Computed values

compound  symmetry  experiment  theory  volume [A^3/atom]
LiIrGa2  Fm-3m, cubic  volume 13.53 Å³/atom (diffraction)  DFT (PBE)  14.1
NaBiS2  R-3m  -  DFT (PBE)  24.5
potassium aurate  Cmce, orthorhombic  KAuO2 (Pmmm): volume 15.75 Å³/atom (diffraction)  r²SCANh  16.3
Cs2Si2O3S2  Cmc21, orthorhombic  -  r²SCAN+rVV10  21.9